{"formula": "W3MoGe3Si5", "sg": "P4mm", "case": "biaxial ε∥ = +2.4%, (001) plane", "xc": "DFT-PBEsol", "atomic volume [Å3/atom]": 14}
{"formula": "wurtzite boron nitride", "xc": "rev-vdW-DF2", "atomic volume [Å3/atom]": 6, "measured": "BN (F-43m): volume = 5.91 Å³/atom (diffraction)"}
{"formula": "ZrPt2Se6", "sg": "P-3m1", "xc": "GFN1-xTB (tight binding)", "remark": "doubtful: it relaxed to a cell whose proportions differ from the given one's by over 8%", "atomic volume [Å3/atom]": 20}
{"formula": "24R-silicon carbide", "case": "at 6 GPa", "xc": "SevenNet-l3i5 (machine-learned potential)", "atomic volume [Å3/atom]": 10, "measured": "SiC (24-layer polytype, R3m) at ambient pressure: volume = 10.37 Å³/atom (diffraction)"}
{"formula": "YLi2B2C", "sg": "I4/mmm", "xc": "PET-OMat-S (machine-learned potential)", "atomic volume [Å3/atom]": 13}
{"formula": "Ag3In3Sb2", "sg": "Pmm2", "xc": "DFT-PBE", "atomic volume [Å3/atom]": 26}
{"formula": "NbMoCSi", "sg": "P3m1", "case": "P3m1-type order, 14% pairs of dissimilar atoms", "xc": "DFT-r2SCAN", "atomic volume [Å3/atom]": 13}
{"formula": "ScIn2GaO6", "sg": "R3", "case": "+3% biaxial strain in the (0001) plane", "xc": "DFT-PBEsol", "atomic volume [Å3/atom]": 12}
{"formula": "Ti2NbCo8Cu", "sg": "Pmm2", "case": "biaxial ε∥ = -1%, (001) plane", "xc": "MACE-MPA-0 (machine-learned potential)", "atomic volume [Å3/atom]": 12}
{"formula": "BaSrPt2O6", "sg": "P-6m2", "xc": "DFT-r2SCAN", "atomic volume [Å3/atom]": 15}
{"formula": "TiNb3CN3", "sg": "P4/mmm", "case": "biaxial ε∥ = +2%, (001) plane", "xc": "DFT-PBEsol", "atomic volume [Å3/atom]": 11}
{"formula": "rutile PdF2", "sg": "P42/mnm", "xc": "DFT-PBE", "atomic volume [Å3/atom]": 14, "measured": "volume = 13.64 Å³/atom (diffraction)"}
{"formula": "grattarolaite (Fe3PO7)", "sg": "R3m", "case": "biaxial ε∥ = -0.75%, (0001) plane", "xc": "DFT-PBEsol", "remark": "not the ground state", "atomic volume [Å3/atom]": 12, "measured": "unstrained Fe3PO7 (R3m): volume = 11.54 Å³/atom (diffraction)"}
{"formula": "SnPbSi2Ge4", "sg": "I-4", "case": "-2% biaxial strain in the (001) plane", "xc": "DFT-r2SCAN", "atomic volume [Å3/atom]": 25}
{"formula": "BaCaTi2O6", "sg": "P4/mmm", "xc": "DFT-PBEsol", "atomic volume [Å3/atom]": 12}
{"formula": "CdI2-type vanadium(II) chloride", "sg": "P-3m1", "xc": "LDA+U", "remark": "not the ground state", "atomic volume [Å3/atom]": 21}